According to DFT (LDA), Pb4C3Ge (space group P-4m2) (at 6 GPa) has a density of states within about 0.2 eV of the Fermi level of 0.121 states/eV per atom.
According to MACE-MPA-0 (machine-learned potential), AlCu2Sb (space group Pmn21, No. 31) has an energy of formation of -0.02 eV per atom.
At the PET-OMat-S (machine-learned potential) level, Si2N2O (space group Cmc21) (-3% biaxial strain in the (010) plane) (remark: without LO-TO splitting) shows a top optical phonon of 1080 cm⁻¹.
According to MACE-MPA-0 (machine-learned potential), Ga6Sb5As (space group P3m1, No. 156) has a shear modulus (Hill average) of 25.52 GPa, a Young's modulus (Hill average) of 65.33 GPa, an elastic constant C11 of 90.27 GPa, an elastic constant C12 of 32.42 GPa, an elastic constant C13 of 25.35 GPa and an elastic constant C33 of 98.24 GPa.
According to DFT-PBEsol, SiGe (space group I-4m2, No. 119) (+2% uniaxial strain along [110]) has an energy relative to the unstrained cell of 2.719 meV/atom and a uniaxial stress, positive in tension of 2.163 GPa.
At the SevenNet-l3i5 (machine-learned potential) level, ZnCdMg2O4 (space group Pm, No. 6) (-2% biaxial strain in the (001) plane) shows a volume of 13.1 Å³ per atom.
According to DFT-PBE, SnTiSr2O6 (space group P4/mmm, No. 123) (on the lattice of Ba2TiSnO6) (remark: without LO-TO splitting) has a top optical phonon of 700 cm⁻¹.
According to DFT-PBE, VMnP (space group P4/nmm) has a volume of 12.2 Å³ per atom.
According to DFT-r2SCAN, TiTa2Nb2N5 (space group I4/mmm) has an energy of formation of -1.25 eV per atom.
According to PBEsol+D3(BJ), Al3NSb2 (space group P3m1, No. 156) (-3.6% biaxial strain in the (0001) plane) (remark: doubtful: it includes the strain energy of another functional's geometry) has an energy relative to the unstrained cell of -12.59 meV/atom.
According to DFT-r2SCAN, diamond cubic silicon has a shear modulus (Hill average) of 68.57 GPa, a Young's modulus (Hill average) of 166.5 GPa, an elastic constant C11 of 167.8 GPa, an elastic constant C12 of 61.53 GPa and an elastic constant C44 of 81.33 GPa. Experiment gives Si (Fd-3m) a shear modulus of 66.2 GPa, a Young's modulus of 163 GPa (single crystal, listed for {111} crack plane), a C11 of 165 GPa (293 K), a C12 of 63.9 GPa (diamond, single crystal, pure) and a C44 of 79.6 GPa (diamond, single crystal, pure).
At the MACE-MPA-0 (machine-learned potential) level, CoAg3 (space group P-6m2) (-1% biaxial strain in the (0001) plane) shows a volume of 16.2 Å³ per atom.
According to HSE06@PBE, a sheet of PbBi2Te4 has an electron affinity of 4.13 eV.
At the GFN1-xTB (tight binding) level, a two-dimensional (2D) nanosheet of tungsten disulfide (WS2) (-1% biaxial strain in its plane) shows an energy relative to the unstrained cell of 2.473 meV/atom and a mean in-plane stress, positive in tension of -1.323 N/m.
According to DFT-r2SCAN, NiRu (space group P4/mmm) (remark: without LO-TO splitting) has a top optical phonon of 235 cm⁻¹.
At the DFT-PBEsol level, Mg2GeSiO6 (space group R3, No. 146) shows an elastic Debye temperature of 788.6 K.
At the DFT-PBE level, Ta2AsP (space group Imm2, No. 44) (-0.75% biaxial strain in the (001) plane) shows a longest distance from As to its first shell of neighbours of 2.621 Å and a strain normal to the (001) plane of 0.740 %.
According to DFT-PBEsol, IrNb2ZrSi4 (space group Pm, No. 6) has a density of 7.914 g/cm³, a mean distance to the nearest neighbour of 2.503 Å, a lattice constant a of 4.978 Å, a lattice constant b of 3.812 Å, a lattice constant c of 6.437 Å and a β of the conventional cell of 92.59 °.
At the DFT-PBE level, Zn2CdMg3Se6 (space group P3m1, No. 156) (+2.25% shear strain between [1-100] and [0001]) shows a mean distance to the nearest neighbour of 2.545 Å, a shortest distance from Se to its first shell of neighbours of 2.483 Å and a longest distance from Se to its first shell of neighbours of 2.671 Å.
At the DFT-PBE level, Ni3CoGe2Si2 (space group Pm, No. 6) shows a shortest distance from Si to its first shell of neighbours of 2.270 Å and a longest distance from Si to its first shell of neighbours of 2.793 Å.
According to DFT-PBEsol, MnAgF3 (space group Pm-3m, No. 221) (remark: not the ground state; doubtful) has a density of states within about 0.4 eV of the Fermi level of 0.276 states/eV per atom.
According to PET-OMat-S (machine-learned potential), Si4C3Ge (space group P63mc, No. 186) (-4.5% uniaxial strain along [0001]) has an energy relative to the unstrained cell of 32.95 meV/atom and a uniaxial stress, positive in tension of -18.67 GPa.
According to DFT (LDA), molybdenum sulfide selenide (MoSeS) (space group C2/m, No. 12) (-2% biaxial strain in the (100) plane) has a volume of 17.8 Å³ per atom.
According to WC, macedonite (lead titanate) (+1.5% biaxial strain in the (100) plane) has a volume of 12.7 Å³ per atom. In the lab, unstrained PbTiO3 (P4mm) shows a volume of 12.68 Å³/atom (298 K, diffraction).